mBEEF run on YTiB₄ [Immm, #71], lattice parameters set to YZrB₄ values finished: near-Fermi-level density of states (DOS, window half-width ≈ 0.2 eV) = 0.256 states/eV per atom
PBEsol run on ordered AlAs₀.₆Sb₀.₄ [Imm2, #44] finished: CBM effective mass = 0.33 m_0
EV93 run on LiS [P6̄m2, #187] finished: calculated lowest direct bandgap = 1.419 eV
PET-MAD-S 1.6 (machine-learned potential) run on WIr₂Si₂ [P3̄m1, #164] (remark: doubtful: it relaxed to a cell whose proportions differ from the given one's by over 8%) finished: c44 = 80.36 GPa, Poisson's ratio (Hill) = 0.424, polycrystalline longitudinal sound velocity = 4.264 km/s, vt (polycrystal) = 1.545 km/s, θD from elastic constants = 211.7 K
HSE06 run on Nb₅VMo₂ [C2, #5], ε_[100] = -4.5%, uniaxial finished: minimum optical phonon frequency ω_min at the Γ point (imaginary modes negative) = 146.9 cm⁻¹
r2SCAN run on Hf₂RuNi [P4/mmm, #123] finished: near-Fermi-level density of states (DOS, window half-width ≈ 0.2 eV) = 0.665 states/eV per atom, mean Fermi velocity ⟨vF⟩ = 4.257 10⁵ m/s, orientationally averaged unscreened plasma frequency = 5.037 eV, intraband plasma frequency ωp (E ∥ ab) = 4.621 eV, Drude plasma energy ħω_p along the c axis = 5.779 eV, directionally averaged resistivity–mean free path product = 10.03 10⁻¹⁶ Ω m²
PBEsol run on zinc-blende BeS [F4̄3m, #216], ε_[110] = -1%, uniaxial (remark: without LO-TO splitting) finished: maximum zone-center phonon frequency (no LO-TO splitting) = 583 cm⁻¹
r2SCAN run on 3R-CuAlO₂, uniaxial [112̄0] strain of +1.6%, laterally clamped finished: static εr = 9 [observed: unstrained CuAlO2 (R-3m): static permittivity 5.5 (single crystal, along c, polarized infrared reflectance)]
PBEsol run on Cd₃In₂GaSb₃S₃ [Cm, #8] finished: vt (polycrystal) = 1.957 km/s, θD from elastic constants = 213.2 K
BEEF-vdW run on MgCoMn₃O₈ [P6₃mc, #186] (remark: not the ground state) finished: volume = 11 Å³ per atom
SCAN run on AgZnIn [F4̄3m, #216] finished: calculated band gap = 0.0 eV
HSE06 run on CdPbTe₂ [R3m, #160] finished: calculated lowest direct bandgap = 1.618 eV, direction-averaged hole mass mh (harmonic mean) = 0.545 m_0